Formula & Space group & Case & Method & Remark & Result & experiment \\
\hline
B3As2Sb & P3m1 & neutral As vacancy (site 1 of 2), 24-atom cell, from the pure elements & PET-OMat-S (machine-learned potential) & - & formation energy E_f 4.04 eV & - \\
Sn4Pt & Ccce & - & DFT-PBE & - & average DOS within approximately ±0.4 eV of the Fermi level 0.376 states/eV per atom & - \\
Hf2S(10-10) surface & P63/mmc & 8.8 Å thick & DFT-PBEsol & - & work function φ 3.97 eV & - \\
Föppl-structure LiO(11-20) surface & - & 7.9 Å thick & DFT-PBE & - & mean nearest-neighbour distance 1.752 Å; film thickness (nucleus to nucleus) 6.340 Å; separation of the closest pair of atoms 1.545 Å & - \\
w-BN(11-20) surface & - & 12.7 Å thick & DFT-PBEsol & - & EA 2.79 eV & BN (cubic, F-43m): electron affinity -0.3 eV \\
PtCo(11-20) surface & R-3m & 6.6 Å thick & MEAM (force field) & - & surface energy 2.30 J m-2 & - \\
SnTiBiNaO6 & R3 & - & DFT-PBEsol & - & ε(0) 46.2 & - \\
PbHfBa2O6 & P4/mmm & - & DFT-PBEsol & - & volume per atom 15.0 Å³ per atom & - \\
In4GaP5 & Imm2 & (100) surface, 6.1 Å film & optB88-vdW & doubtful: it includes the strain energy of another functional's geometry & surface energy 0.82 J m-2 & - \\
rock salt NaH(110) surface & - & 8.5 Å thick & DFT-PBE & - & EA 1.43 eV & - \\
TeSe5 & P1 & phosphorus-on-selenium substitution (PSe) (site 1 of 5), 1 out of 25 & DFT-PBE & - & substitutional energy 0.65 eV & - \\
Cu & Fm-3m & Al substituting for Cu, 1 in 27 & DFT-PBE & doubtful & average DOS within approximately ±0.4 eV of the Fermi level 0.336 states/eV per atom & - \\
Co5Gd & P6/mmm & - & DFT-PBEsol & - & net magnetization 2.30 μ_B/atom & saturation moment per atom 0.2 μB \\
BaPbS2O6 & P21/m & - & SevenNet-l3i5 (machine-learned potential) & - & volume per atom 16.6 Å³ per atom & - \\
AlGa2PAs2(010) surface & Imm2 & 6.0 Å thick & DFT (LDA) & - & VBM depth below vacuum 5.53 eV & - \\
wurtzite MgO(11-20) surface & - & 6.6 Å thick & HSE06@PBE & - & calculated band gap 4.67 eV & bulk MgO (Fm-3m): band gap 7.8 eV (direct) \\
Al6Co(100) surface & C2/m & 4.3 Å thick & DFT-PBE & - & work function φ 4.26 eV & - \\
Nb4TaN5 & Amm2 & - & WC & - & average DOS within approximately ±0.4 eV of the Fermi level 0.117 states/eV per atom & - \\
4H-SiC(10-10) surface & - & H-passivated thin film, t = 10.7 Å & HSE06@PBE & - & EA 2.02 eV & - \\
perovskite SnBaO3 & - & - & DFT-PBE & - & calculated widest gap in the density of states around EF 0.500 eV; calculated energy separation between the highest filled and lowest empty states 0.500 eV & band gap 2.99 eV (cubic perovskite, single crystal, 297 K, indirect, optical transmission) \\
AlScO3(100) surface & C2/m & 12.5 Å thick & DFT-PBE & - & EA 2.29 eV & - \\
Ga3Te2Se & Cm & two-dimensional crystal, 1 monolayer & HSE06@PBE & - & calculated minimum vertical band gap 2.216 eV & Ga3Te2Se (alloy, C2/m): band gap 1.78 eV (nanostructure, room-temperature photoluminescence) \\
HfNb2TiO8 & Pmmm & - & DFT-r2SCAN & - & average DOS within approximately ±0.4 eV of the Fermi level 0.391 states/eV per atom & - \\
Cr3NbC4(100) surface & C2/m & 4.8 Å thick & DFT-PBE & - & surface energy 2.41 J m-2 & - \\